First-principles data

## EuAl2Si2 (P-3m1)
r2SCAN results
maximum local spin moment: 6.462 μB

## La2NiTiO6 (Fm-3m)
PBE results
remark: not the ground state
maximum local spin moment: 1.518 μB
experiment: La2NiTiO6 (P21/c): ordered moment 2.05 μB (for Ni, 1.5 K, neutron powder diffraction)

## O3-NaCrO2, -3% axial strain along [1-100] at fixed cross-section
PBEsol results
remark: not the ground state
maximum local spin moment: 2.813 μB
strain energy E_s: 9.435 meV/atom
σ (uniaxial, tension positive): -9.800 GPa

## TiBrCl (Imma)
PBE results
maximum local spin moment: 1.637 μB
relative energy vs. P4/nmm ordering: -2.024 meV/atom

## FeNiO2 (C2/m), (100) in-plane biaxial strain of +1%
PBE results
maximum local spin moment: 3.348 μB
strain energy E_s: 0.787 meV/atom
mean in-plane stress σ_∥ (positive = tensile): 1.546 GPa

## Na4Co2O5 (P21/c)
r2SCAN results
maximum local spin moment: 2.780 μB

## Na2MnCl4 (Pbam), spins ferromagnetic
PBEsol+U results
maximum local spin moment: 4.476 μB

## MoO2 (Fm-3m)
PBEsol results
maximum local spin moment: 1.785 μB

## Li3V3TiO8 (P21/c)
r2SCAN results
maximum local spin moment: 1.770 μB

## TiBiSc2O6 (R32)
PBE results
maximum local spin moment: 0.365 μB

## VNbO4 (Pc), (001) in-plane biaxial strain of +1.6%
HSEsol results
maximum local spin moment: 1.805 μB

## MoPF (P-6m2)
vdW-DF results
remark: doubtful
maximum local spin moment: 0.461 μB

## K3Mn2FeF9 (P63/mmc)
PBE+U results
maximum local spin moment: 4.650 μB

## CdCl2-type NiCl2 (R-3m), (0001) in-plane biaxial strain of -1%
LDA results
maximum local spin moment: 1.403 μB
strain energy E_s: 1.565 meV/atom
mean in-plane stress σ_∥ (positive = tensile): -1.428 GPa
experiment: unstrained NiCl2 (R-3m): ordered moment 2.11 μB (for Ni)

## MgLa12Fe6 (Immm)
PBE results
maximum local spin moment: 1.500 μB

## BiCrO3 (P4mm)
TPSS results
remark: not the ground state
maximum local spin moment: 2.695 μB
experiment: BiCrO3 (C2/c): ordered moment 2.55 μB (for Cr, by neutron diffraction)